{"compound": "WSTe", "space_group": "#187", "method": "r²SCAN+D3(BJ)", "remark": "doubtful: the gap is so narrow that the bands may be crossed or inverted", "calculated energy gap [eV]": 0.07}
{"compound": "TiMoN", "space_group": "P4/mmm", "method": "PET-OMat-S (machine-learned potential)", "bulk modulus [GPa]": 244}
{"compound": "Sc2TiS4 (scandium titanium sulfide)", "space_group": "#65", "method": "GGA-PBEsol", "ΘD (elastic) [K]": 497.9}
{"compound": "BaLaZnIn3 intermetallic", "space_group": "#156", "method": "HSE", "bulk modulus [GPa]": 36}
{"compound": "Pb2Ti3O8 (lead titanium oxide)", "space_group": "#12", "method": "HSE", "lattice parameter a [Å]": 12.79, "unit-cell parameter b [Å]": 5.976, "c-axis lattice parameter [Å]": 5.130, "mass density [g/cc]": 6.176, "mean distance to the closest neighbouring atom [Å]": 1.987, "conventional-cell β [deg]": 109.8}
{"compound": "Ta2NbRu", "space_group": "P4/mmm", "system": "-2.25% biaxial strain in the (100) plane, other dimensions held", "method": "GGA-PBEsol", "DOS within ~0.2 eV of EF [states/eV per atom]": 0.494, "average vF [10⁵ m/s]": 5.753, "elastic strain energy [meV/atom]": 28.76, "mean in-plane stress σ∥ (positive = tensile) [GPa]": -13.39}
{"compound": "TlVOBr3Cl", "space_group": "#1", "method": "r²SCAN+rVV10", "remark": "doubtful: two programs disagree under rVV10", "lattice parameter a [Å]": 3.931, "c-axis lattice parameter [Å]": 7.449}
{"compound": "SnPbHf2O6", "space_group": "R3m", "method": "revTPSS", "calculated energy gap [eV]": 2.57}
{"compound": "MnPdCuGe2 (manganese palladium copper germanide)", "space_group": "#119", "method": "r²SCAN", "DOS within ~0.2 eV of EF [states/eV per atom]": 0.322, "spin polarisation in the vicinity of the Fermi level [%]": 3.82, "highest spin magnetic moment among all atomic sites [μ_B]": 4.304}
{"compound": "NbZn intermetallic", "space_group": "#11", "system": "same cell size and shape as MoZn", "method": "r²SCAN", "electron-phonon coupling parameter": 0.453, "electronic mean free path at T = 300 K [nm]": 5.379}
{"compound": "MgCdZn2Te2S2", "space_group": "#8", "method": "GGA-PBEsol", "remark": "doubtful", "hole conductivity effective mass (directional harmonic mean) [m0]": 0.269}
{"compound": "GeSi7C2", "space_group": "#160", "method": "GGA-PBEsol", "DOS within ~0.2 eV of EF [states/eV per atom]": 0.110}
{"compound": "Os", "space_group": "#194", "method": "GGA-PBEsol", "GH [GPa]": 277.2, "polycrystalline Young's modulus (Hill) [GPa]": 688.5, "second-order elastic constant C11 [GPa]": 788.3, "second-order elastic constant C12 [GPa]": 268.5, "second-order elastic constant C13 [GPa]": 247.9, "second-order elastic constant C33 [GPa]": 901.6, "experimental value": "shear modulus 275.2 GPa (single crystal, Hill average of measured single-crystal constants), Young's modulus 675.2 GPa (single crystal, Hill average of measured single-crystal constants), C11 749.5 GPa (single crystal, 300 K), C12 229.9 GPa (single crystal, 300 K), C13 217.8 GPa (single crystal, 300 K), C33 819.9 GPa (single crystal, 300 K)"}
{"compound": "InGa2Al3Sb6 (indium gallium aluminum antimonide)", "space_group": "#156", "method": "r²SCAN50", "calculated energy gap [eV]": 2.83}
{"compound": "RbMgInBr6 (rubidium magnesium indium bromide)", "space_group": "#149", "method": "r²SCAN+D3(BJ)-ATM", "remark": "without LO-TO splitting", "maximum zone-center phonon frequency (no LO-TO splitting) [cm-1]": 254}
{"compound": "Hf2TaNb3N6 (hafnium tantalum niobium nitride)", "space_group": "#155", "method": "GGA-PBEsol", "softest optical mode frequency at q = 0 (negative if unstable) [cm-1]": 139.4}
{"compound": "BaCuGaGe2 (barium copper gallium germanide)", "space_group": "#119", "method": "GGA-PBEsol", "DOS within ~0.2 eV of EF [states/eV per atom]": 0.262, "Drude ħω_p (rms average over x, y and z) [eV]": 3.048, "basal-plane Drude plasma energy ħω_p [eV]": 3.161, "free-carrier plasma energy in the c direction [eV]": 2.809, "direction-averaged resistivity scaling figure of merit (ρ0λ) [10⁻¹⁶ Ω m²]": 35.94, "ρλ figure of merit for basal-plane transport [10⁻¹⁶ Ω m²]": 34.21}
{"compound": "Sc4HfRu", "space_group": "P4/mmm", "method": "optB88-vdW", "mean atomic volume [Å³ per atom]": 21.5}
{"compound": "LuCoC2 (lutetium cobalt carbide)", "space_group": "#38", "system": "applied [001]–[010] shear of +1.5%", "method": "r²SCAN", "softest optical mode frequency at q = 0 (negative if unstable) [cm-1]": 172.0}
{"compound": "TiW3 intermetallic", "space_group": "#12", "method": "BEEF-vdW", "DOS within ~0.4 eV of EF [states/eV per atom]": 0.765}
{"compound": "Mg2Zn3Se4Te", "space_group": "#160", "system": "ε = -3.6% along [1-100], all other strain components zero", "method": "GGA-PBEsol", "remark": "without LO-TO splitting", "maximum zone-center phonon frequency (no LO-TO splitting) [cm-1]": 349}
{"compound": "TiPd6In intermetallic", "space_group": "#123", "method": "GGA-PBEsol", "softest optical mode frequency at q = 0 (negative if unstable) [cm-1]": 100.2, "ρph(300 K) in the ab plane [μΩ·cm]": 15.12, "ρc (phonon-limited, 300 K) [μΩ·cm]": 24.70, "electron-phonon coupling parameter": 0.200, "electronic mean free path at T = 300 K [nm]": 16.58}
{"compound": "In2AlP2As", "space_group": "#119", "system": "(001) plane strained biaxially by +1.6%", "method": "M06-SX", "calculated minimum direct energy gap [eV]": 1.774}
{"compound": "Re2CoSn3", "space_group": "Cmmm", "method": "LDA (VWN)", "DOS within ~0.2 eV of EF [states/eV per atom]": 0.865}
{"compound": "HfZr3O8 (hafnium zirconium oxide)", "space_group": "#6", "method": "GGA-PBEsol", "longitudinal acoustic velocity (polycrystalline average) [km/s]": 6.873, "vt (polycrystal) [km/s]": 3.534, "ΘD (elastic) [K]": 548.7}
{"compound": "K3RbGe2As4", "space_group": "#8", "system": "uniaxial strain ε = -2% along [100]", "method": "GGA-PBEsol", "elastic strain energy [meV/atom]": 1.186, "stress along the uniaxial loading direction (positive for tension) [GPa]": -0.612}
{"compound": "Ag3Cd intermetallic", "space_group": "#221", "system": "same cell size and shape as Ag3In", "method": "r²SCAN", "softest optical mode frequency at q = 0 (negative if unstable) [cm-1]": 93.79}
{"compound": "AgAl7 intermetallic", "space_group": "#65", "method": "HISS", "DOS within ~0.2 eV of EF [states/eV per atom]": 0.275}
{"compound": "Hg2Zn2Se3Te", "space_group": "R3m", "method": "Stillinger-Weber (force field)", "second-order elastic constant C44 [GPa]": 21.68, "Voigt-Reuss-Hill Poisson ratio ν_VRH": 0.326, "longitudinal acoustic velocity (polycrystalline average) [km/s]": 3.644, "vt (polycrystal) [km/s]": 1.851, "ΘD (elastic) [K]": 206.4}
{"compound": "Zr4CN3", "space_group": "#65", "method": "GGA-PBEsol", "mean atomic volume [Å³ per atom]": 12.0}
{"compound": "Cu3UO4 (copper uranium oxide)", "space_group": "#139", "method": "GGA-PBEsol", "remark": "without LO-TO splitting", "maximum zone-center phonon frequency (no LO-TO splitting) [cm-1]": 494}
{"compound": "IrCuMg4", "space_group": "P4/mmm", "system": "on the lattice of IrCuIn4", "method": "r²SCAN", "mean distance to the closest neighbouring atom [Å]": 2.708, "Mg-site bond length averaged over the 4 nearest neighbours [Å]": 2.742}